| crystal | symmetry | system | method | remark | result | experiment |
|---|---|---|---|---|---|---|
| rhombohedral In3Ga3AlAs7 | R3m, No. 160 | - | PBE+D3(BJ) | doubtful: it includes the strain energy of another functional's geometry | ΔEf -0.23 eV/atom | - |
| monoclinic ScTaO4 | P21/c, No. 14 | - | SevenNet-l3i5 (machine-learned potential) | - | mean atomic volume 12.2 A^3/atom | - |
| orthorhombic WMo2 | Fmmm, No. 69 | lattice fixed to that of NbMo2 | DFT (PBEsol) | - | density of states within about 0.2 eV of the Fermi energy 0.581 states/eV per atom; average Fermi velocity 7.089 10⁵ m/s | - |
| TiGeO4 | Cmmm | - | r2SCAN meta-GGA | - | computed band gap 1.65 eV | - |
| orthorhombic GePbCSn | Pmm2, No. 25 | - | DFT (PBEsol) | - | density ρ 7.391 g/cm^3; average nearest-neighbor distance 2.349 Å; a 3.573 Å; cell parameter along the b axis 4.244 Å; unit-cell edge length c 6.083 Å; ⟨dNN⟩ (Pb site, 2-fold coordination) 2.390 Å | - |
| Ti8N5 | P-4m2 | - | PET-OMat-S (machine-learned potential) | - | mean atomic volume 11.7 A^3/atom | - |
| monoclinic WTi3Si4 | Pm, No. 6 | -0.5% uniaxial strain parallel to [100] | DFT (PBEsol) | - | density of states within about 0.2 eV of the Fermi energy 0.568 states/eV per atom; strain energy per atom 0.356 meV atom⁻¹; uniaxial stress (+ tensile, − compressive) -1.515 GPa | - |
| rhombohedral ScYO3 | R-3, No. 148 | - | SevenNet-0 (machine-learned potential) | - | Voigt–Reuss–Hill shear modulus 62.49 GPa; Young's modulus (Voigt–Reuss–Hill average) 165.0 GPa; C11 258.5 GPa; C12 135.7 GPa; C13 102.7 GPa; C33 200.2 GPa | - |
| FePtNi6 | Pmm2 | -1% biaxial strain in the (001) plane | DFT (PBE) | - | mean atomic volume 11.6 A^3/atom | - |
| orthorhombic ordered Zn0.75Cd0.25O | Cmm2, No. 35 | - | rev-vdW-DF2 | - | mean atomic volume 11.0 A^3/atom | - |
| cubic Sr2InTaO6 | Fm-3m, No. 225 | - | DFT-LDA | - | mean atomic volume 13.2 A^3/atom | volume 13.84 Å³/atom (diffraction) |
| rock-salt BaO | - | at 4 GPa | revTPSS | - | mean atomic volume 20.7 A^3/atom | - |
| TiMn2 | P63/mmc | -0.75% biaxial strain in the (0001) plane | r2SCAN meta-GGA | - | mean atomic volume 12.3 A^3/atom | unstrained TiMn2 (P63/mmc): volume 13.38 Å³/atom (diffraction) |
| rhombohedral ordered In0.5Ga0.5As | R-3m, No. 166 | - | DFT-LDA | doubtful | average Fermi velocity 8.195 10⁵ m/s | - |
| PtRuNi2Si4 | Pm | -0.8% biaxial strain in the (001) plane | r2SCAN meta-GGA | - | mean atomic volume 13.1 A^3/atom | - |
| Mg2TiGeO6 | R3 | +1% uniaxial strain along [0001] | MACE-MPA-0+D3(BJ) (machine-learned potential) | - | strain energy per atom 0.745 meV atom⁻¹; uniaxial stress (+ tensile, − compressive) 2.323 GPa | - |